Calculated properties

formula  symmetry  system  method  remark  result  experimental value
tetragonal AlPS$_{4}$  P$\bar{4}$2c, no. 112  +1% biaxial strain in the (001) plane  HSE06@PBE  -  calculated E$_{g}$^dir 3.878 eV  -
tetragonal PbCsFBr$_{2}$  P4/mmm, no. 123  -0.75% uniaxial strain along [110]  rev-vdW-DF2  -  hole conductivity effective mass (directional harmonic mean) 0.222 m_0; E$_{strain}$ 0.105 meV atom⁻¹; uniaxial normal stress (compression negative) -0.122 GPa  -
rutile SnO$_{2}$  -  +2% biaxial strain in the (001) plane  DFT-LDA  doubtful  E$_{strain}$ 8.445 meV atom⁻¹  -
trigonal CuNa$_{2}$Cl$_{3}$  P$\bar{3}$m1, no. 164  at 12 GPa  DFT (PBEsol)  -  cell parameter a 3.594 Å; unit-cell edge length c 8.580 Å; volumetric mass density 3.735 g cm⁻³; mean nearest-neighbour distance 2.497 Å; shortest bond length from Cu to its first coordination sphere 2.426 Å; maximum distance from Cu to its first-shell neighbors 2.426 Å  -
trigonal AgCo$_{2}$Ru  P3m1, no. 156  -  DFT (PBE)  -  volumetric mass density 10.10 g cm⁻³; mean nearest-neighbour distance 2.513 Å; cell parameter a 2.671 Å; unit-cell edge length c 8.693 Å; mean Ru-site bond distance (CN = 12) 2.699 Å  -
WMoSe4  P-6m2  +1.2% biaxial strain in the (0001) plane  GFN1-xTB (tight binding)  without LO-TO splitting  highest optical phonon frequency at Γ 300 cm-1  -
orthorhombic TiSi  Cmmm, no. 65  +4.5% biaxial strain in the (001) plane  DFT (PBE)  -  V/N 15.4 Å³ per atom  -
tetragonal InScN$_{2}$  P4/mmm, no. 123  -  r2SCAN meta-GGA  -  ΔE$_{f}$ -1.03 eV/atom  -
cubic perovskite CsCdF3  Pm-3m  -  WC  doubtful  hole conductivity effective mass (directional harmonic mean) 0.946 m_0  -
GaS  -  two-dimensional crystal  DFT (PBEsol)  -  CBM depth below vacuum 3.84 eV  -
Mg3CdO4  Pm-3m  +1% biaxial strain in the (110) plane  DFT (PBEsol)  -  V/N 10.8 Å³ per atom  -
anatase TiO2  I41/amd  -  DFT (PBEsol)  -  bulk modulus 192 GPa  bulk modulus = 190 GPa (anatase, 298 K, isothermal)
ZrTi2PdSi4  Pm  -  DFT (PBEsol)  -  shortest bond length from Ti to its first coordination sphere 2.516 Å; maximum distance from Ti to its first-shell neighbors 2.808 Å  -
orthorhombic SiGe  Pmma, no. 51  -  Tersoff (force field)  without LO-TO splitting  highest optical phonon frequency at Γ 511 cm-1  Si0.5Ge0.5 (diamond-type random alloy, Fd-3m): highest zone-centre phonon = 490 cm⁻¹ (film, 300 K, Raman scattering)
InAlGa2O6  Cm  +2.4% uniaxial strain along [100]  r2SCAN0  -  calculated bandgap 4.90 eV  -
tetragonal Mn$_{2}$LaSi$_{2}$  I4/mmm, no. 139  +3% biaxial strain in the (001) plane, other dimensions held  DFT (PBEsol)  -  magnetic moment per atom 0.71 Bohr magnetons per atom  unstrained Mn2LaSi2 (ThCr2Si2 type, I4/mmm): saturation moment per atom = 0.616 μB (powder, 4.2 K, at 20 kOe, Faraday method)
trigonal In$_{4}$Te$_{2}$SeS  P3m1, no. 156  +1% uniaxial strain along [11-20]  HSE06 hybrid DFT  doubtful: the step to a band edge, which was taken from another method's bands, may not hold here  calculated bandgap 0.43 eV  -
cubic Ga$_{3}$V  Pm$\bar{3}$n, no. 223  at 10 GPa  WC  not the ground state  magnetic moment per atom 0.12 Bohr magnetons per atom  -
BiCo6InN2  P4/mmm  -  r2SCAN meta-GGA  -  DOS within ~0.2 eV of E$_{F}$ 0.545 states/eV per atom; spin polarization around the Fermi energy -61.10 %; largest local spin magnetic moment μ$_{spin}$ 1.218 μ_B  -
InLiO  P4/mmm  +1.5% biaxial strain in the (110) plane  DFT (PBEsol)  -  cell parameter a 2.978 Å; unit-cell edge length c 4.528 Å; volumetric mass density 5.699 g cm⁻³; mean nearest-neighbour distance 2.135 Å; shortest bond length from In to its first coordination sphere 2.264 Å; maximum distance from In to its first-shell neighbors 2.264 Å  -
Ag3Cd  Pnnm  +1% biaxial strain in the (100) plane, other dimensions held  PW91  -  DOS within ~0.2 eV of E$_{F}$ 0.276 states/eV per atom  -
monoclinic Mo$_{2}$W$_{3}$Si$_{10}$  C2/m, no. 12  -1% uniaxial strain along [001]  vdW-DF-C09  -  DOS within ~0.4 eV of E$_{F}$ 0.117 states/eV per atom  -
tetragonal PtTe  P4$_{2}$/mmc, no. 131  -  WC  -  lowest optical phonon frequency at Γ (imaginary shown as negative) 64.25 cm-1  -
rhombohedral Bi$_{2}$NiCoIn$_{2}$  R3m, no. 160  +2.25% uniaxial strain along [0001], other dimensions held  PET-OMat-S (machine-learned potential)  -  E$_{strain}$ 2.667 meV atom⁻¹; uniaxial normal stress (compression negative) 1.659 GPa  -